ordered W0.5Mo0.5(010) surface [Cmmm, No. 65], 6.7 Å thick by GGA-PBEsol => mean nearest-neighbor separation 2.662 Å, slab thickness d between the centres of the outermost atoms 4.315 Å, minimum interatomic distance 2.645 Å
epsilon-cobalt monosilicide(001) surface, 6.6 Å thick by GGA-PBE => work function 4.55 eV; vs lab value: CoSi (P213): work function 4.87 eV (polycrystal)
magnesium silicon arsenide(11-20) surface [P3m1, No. 156], 4.0 Å thick by GGA-PBEsol => electron affinity χ 4.17 eV
Sn2VS6 [C2/m, No. 12], two-dimensional structure, number of layers: 1 by GGA-PBE => net magnetic moment μ 0.11 μB/atom
GST124 [R-3m, No. 166], Bi incorporated on the Ge sublattice (BiGe), substituted fraction x = 1/4 by rev-vdW-DF2 => density of electronic states g(E) within roughly 0.4 eV on either side of the Fermi level 0.456 states/eV per atom
ordered In0.5Al0.5N [Cm, No. 8], O incorporated on the N sublattice (ON) (next to 3 Al and 1 In), +1% biaxial strain in the (10-10) plane (indexed on the ordered cell), 1 in 16 by GGA-PBEsol => calculated maximum gap around the Fermi energy 0.570 eV, calculated ε(lowest unoccupied) − ε(highest occupied) 0.000 eV; vs lab value: In0.5Al0.5N (alloy, wurtzite, P63mc): optical gap 2.56 eV (film, sputtered on sapphire, degenerate n-type 10^20-10^21 cm-3, Burstein-Moss shifted)
4H-silicon carbide, N incorporated on the C sublattice (NC) (site 2 of 2), 25% N substitution by r²SCAN => calculated maximum gap around the Fermi energy 1.667 eV, calculated ε(lowest unoccupied) − ε(highest occupied) 0.000 eV; vs lab value: undoped SiC (4H, P63mc): band gap 3.23 eV (approximate)
Co2Fe [P-3m1, No. 164] by GGA-PBEsol => density of electronic states g(E) within roughly 0.2 eV on either side of the Fermi level 1.007 states/eV per atom, average band velocity magnitude at EF 3.054 10⁵ m/s, near-EF spin polarization -67.59 %, maximum spin magnetic moment on a single atom 2.559 μ_B
Ga2NAs [P3m1, No. 156] by RPBE => density of electronic states g(E) within roughly 0.2 eV on either side of the Fermi level 0.135 states/eV per atom
Ti2Hf [C2/m, No. 12] by DFT-LDA => formation energy 0.03 eV/atom
chalcopyrite copper gallium diselenide [I-42d, No. 122] by PET-MAD-S 1.6+D3(BJ) (machine-learned potential) => average volume per atom 21.5 Å³ per atom; vs lab value: volume 21.76 Å³/atom (293 K, diffraction)
MoSi7C8 [R3m, No. 160] by TPSS (remark: doubtful: it includes the strain energy of another functional's geometry) => formation energy -0.21 eV/atom
ordered Ge0.4Si0.6(100) surface [C2/m, No. 12], 9.8 Å slab, dangling bonds saturated with H by GGA-PBE => electron affinity χ 3.36 eV
WGeSi [Cmcm], (010) surface, 4.0 Å film by GGA-PBE => mean nearest-neighbor separation 2.519 Å, slab thickness d between the centres of the outermost atoms 3.405 Å, minimum interatomic distance 2.444 Å
MgGaInO4(11-20) surface [R3m, No. 160], 8.3 Å thick by DFT-LDA => ionization energy 6.30 eV
PdPtFe2(110) surface [Pmmm, No. 47], 4.3 Å thick by GGA-PBEsol => net magnetic moment μ 1.71 μB/atom
TiPBr [P3m1, No. 156] by r2SCAN+D3(BJ) => directional harmonic mean hole mass ⟨1/mh*⟩⁻¹ 0.949 m_e
Ru3LuB2 [P6/mmm, No. 191] by GGA-PBE => average volume per atom 13.1 Å³ per atom; vs lab value: volume 12.88 Å³/atom (diffraction)
SnZrS2Se2 [Cm, No. 8], two-dimensional structure, number of layers: 1 by PBE+D3(BJ) => mean nearest-neighbor separation 2.591 Å, height difference Δz between the highest and lowest atoms 3.229 Å, cell parameter a 3.686 Å, unit-cell edge length b 6.544 Å
trigonal GST, Si incorporated on the Sb sublattice (SiSb), substituted fraction x = 1/8 by rVV10 => cell parameter a 4.306 Å, length of lattice vector c 17.41 Å, avg. dopant–NN distance (6 neighbors) 3.050 Å, relative change in mean atomic volume -1.571 %
rhombohedral molybdenum disulfide, two-dimensional structure, number of layers: 1 by HSE => ionization energy 6.35 eV; vs lab value: MoS2 (2H monolayer, P63/mmc): ionisation energy 6.02 eV (monolayer, UPS)
MoSSe [P-6m2, No. 187], Bi incorporated on the Mo sublattice (BiMo) (next to 6 S), substituted fraction x = 1/8 by r2SCAN+rVV10 (remark: doubtful: it includes the strain energy of another functional's geometry) => energy of substitution 5.52 eV
Cu2InSb(11-20) surface [P-6m2, No. 187], 8.4 Å thick by r2SCAN+rVV10 => surface energy 1.11 J m⁻²
sodium bismuthide(110) surface [Fm-3m, No. 225], 10.7 Å thick by rev-vdW-DF2 => work function 3.42 eV
PdSn [Pnma], (001) surface, 12.6 Å film by GGA-PBE (remark: doubtful: it includes the strain energy of another functional's geometry) => surface energy 1.00 J m⁻²
tungsten disilicide, slab cut parallel to the (0001) plane, ~9 Å thick, outermost W replaced by Mo by GGA-PBEsol => mean nearest-neighbor separation 2.484 Å, height difference Δz between the highest and lowest atoms 6.677 Å, nearest-neighbor distance between a substituted site and the rest of the film 2.424 Å
4H-gold(0001) surface [P63/mmc, No. 194], 7.2 Å thick by GGA-PBE => calculated band gap 0.00 eV; vs lab value: bulk Au (Fm-3m): band gap 0 eV (a metal, no gap)
hexagonal cadmium sulfide(10-10) surface, 14.3 Å thick by DFT-LDA => ionization energy 6.16 eV; vs lab value: CdS (P63mc): ionisation energy 7.21 eV
Al2PSb [R3m], (11-20) surface, 16.6 Å film by PBE0@PBE => electron affinity χ 3.70 eV
ordered LiCl0.5I0.5(11-20) surface [R-3m, No. 166], 4.0 Å thick by GGA-PBE => surface energy 0.06 J m⁻²
Ti3Sr2BaO9 [P-3m1, No. 164] by TPSS (remark: doubtful: it includes the strain energy of another functional's geometry) => formation energy -3.18 eV/atom
FePtNi [P3m1] by PET-OMat-S (machine-learned potential) (remark: without LO-TO splitting) => highest Γ-point phonon frequency 278 cm^-1